DFT results

Q: What does r2SCAN give for trigonal TaNbCrMoC2 [P3m1] (1 + 1 superlattice)?
A: The volume is 12.6 Å³/atom.

Task: estimate the PET-OMat-S (machine-learned potential) result for alpha-cristobalite GeO2 [P4_12_12].
Answer: volume 15.7 Å³/atom
In the lab, GeO2 (P42/mnm) shows a volume of 9.26 Å³/atom (diffraction).